First-principles data

At the AM05 level, rhombohedral Sc3S2 (R-3m) (+4.5% shear strain between [11-20] and [0001]) shows a DOS within ~0.2 eV of E_F of 0.958 states/eV per atom. Experimentally, Sn (I41/amd) has a volume of 27.06 Å³/atom (298 K, diffraction). According to HSE, lonsdaleite-type Sn has a V/N of 35.2 Å³/atom. At the LDA level, TiSn2O6 (P-31m) (remark: without LO-TO splitting) shows an ω_max(Γ) of 723 cm⁻¹. At the HISS level, tetragonal HfTa3Ga4Sb4 (I4mm) shows a DOS within ~0.4 eV of E_F of 0.373 states/eV per atom. At the PBEsol+D3 level, monoclinic CaClI (C2/m) (+3% uniaxial strain along [001]) shows a V/N of 32.5 Å³/atom. According to GGA-PBEsol, monoclinic PbCd2ZnSe4 (Pm) has a V/N of 27.6 Å³/atom. At the GGA-PBEsol level, rhombohedral CsLuTeSe (R3m) shows a conduction-band effective mass of 0.42 m_e. At the GGA-PBEsol level, tetragonal Mg5CdZn2O8 (P4/mmm) shows a direction-averaged hole mass m_h (harmonic mean) of 0.617 m_e, a VRH shear modulus G of 90.14 GPa, a Young's modulus E in the Hill approximation of 227.7 GPa, an elastic stiffness c11 of 293.4 GPa and an elastic stiffness c12 of 82.14 GPa. At the GGA-PBEsol level, rhombohedral Ag2GeCdCl6 (R3) shows a V/N of 23.4 Å³/atom. At the HSE level, monoclinic Ba4CuAuO4Cl2 (C2/m) shows an average distance between Au and its 2 nearest neighbours of 1.995 Å and an average distance between Cu and its 2 nearest neighbours of 1.806 Å. At the MACE-MPA-0 (machine-learned potential) level, tetragonal Co5Al4Ge (P4/mmm) shows a bulk modulus B of 192 GPa. According to HSE06+D3(BJ), InGeTe3 (P-31m) has a formation energy per atom of -0.24 eV per atom. According to MACE-MPA-0 (machine-learned potential), cubic W2CrFe (Fm-3m) has a softest optical mode frequency at q = 0 (negative if unstable) of 146.1 cm⁻¹. According to SOGGA11, orthorhombic Sc6Ni2PdZn3 (Cmmm) has a DOS within ~0.4 eV of E_F of 0.740 states/eV per atom and a mixing energy relative to Sc2NiZn and Sc2PdZn in the P4/mmm structure of 1.920 meV per atom. According to GGA-PBEsol, rhombohedral RbReCl6 (R-3) has a softest optical mode frequency at q = 0 (negative if unstable) of 40.79 cm⁻¹. According to GGA-PBEsol, cubic Mg3InN (Pm-3m) has a bulk modulus B of 74 GPa.